Calculated properties

| Crystal | Space group | Theory | Average volume per atom [A^3/atom] | experiment |
|---|---|---|---|---|
| orthorhombic Y-Fe-Al compound YFeAl$_{4}$ | Pmma | r2SCAN | 17.1 | - |
| hexagonal Li-Mg compound LiMg$_{7}$ | P$\bar{6}$m2 | r2SCAN | 22.1 | - |
| monoclinic calcium yttrium telluride (CaY$_{2}$Te$_{4}$) | P2/m | HSE06 | 34.8 | - |
| rhombohedral lanthanum molybdenum oxide (La$_{6}$MoO$_{12}$) | R$\bar{3}$ | HSE06 | 15.9 | - |
| MnIrO4 | I41md | r²SCAN+rVV10 | 9.9 | - |
| orthorhombic yttrium gallium nitride (YGaN$_{2}$) | Pmc2$_{1}$ | HSE06 | 14.4 | - |
| hexagonal lanthanum silver tin selenide (La$_{3}$AgSnSe$_{7}$) | P6$_{3}$ | r²SCAN+rVV10 | 26.6 | - |
| orthorhombic In$_{4}$As$_{3}$P | Pmm2 | r²SCAN+rVV10 | 27.4 | - |
| Ag2CdSnTe4 | I-42m | r²SCAN+rVV10 | 33.3 | - |
| Sc4SbTe4 | C2/m | r²SCAN+rVV10 | 27.5 | - |
| hexagonal tantalum indium carbide (Ta$_{2}$InC) | P6$_{3}$/mmc | r2SCAN | 15.5 | - |
| orthorhombic KCdAsO$_{4}$ | Pnma | r2SCAN | 14.4 | - |
| monoclinic zinc aluminum selenide (Zn$_{3}$Al$_{2}$Se$_{6}$) | C2 | HSE06 | 24.0 | - |
| PrNi4B | P6/mmm | r2SCAN | 12.8 | - |
| monoclinic Ba$_{7}$B$_{4}$Se$_{13}$ | C2/c | r²SCAN+rVV10 | 28.7 | volume = 28.81 Å³/atom (diffraction) |
| tetragonal barium hafnium sulfide (Ba$_{2}$HfS$_{4}$) | I4/mmm | r²SCAN+rVV10 | 27.3 | - |
| trigonal mercury bismuth arsenide (HgBiAs) | P3m1 | r²SCAN+rVV10 | 27.4 | - |
| hexagonal Au-Bi compound Au$_{2}$Bi$_{3}$ | P6$_{3}$/mmc | r²SCAN+rVV10 | 27.0 | - |
| hexagonal zirconium copper antimonide (Zr$_{5}$CuSb$_{3}$) | P6$_{3}$/mcm | r2SCAN | 20.8 | - |
| Fe8VO4(PO4)7 | P1 | r²SCAN+U | 16.4 | - |
| cubic Hf-Ni-Ga compound HfNi$_{12}$Ga$_{3}$ | Im$\bar{3}$m | r2SCAN | 11.5 | - |
| tetragonal Rh-Ir compound Rh$_{2}$Ir$_{3}$ | I4/mmm | r2SCAN | 14.0 | - |
| triclinic Ba$_{4}$Si$_{2}$Te$_{5}$Se$_{3}$ | P1 | r²SCAN+rVV10 | 34.4 | - |
| rhombohedral yttrium nickel aluminum germanide (YNiAl$_{4}$Ge$_{2}$) | R$\bar{3}$m | r2SCAN | 18.4 | - |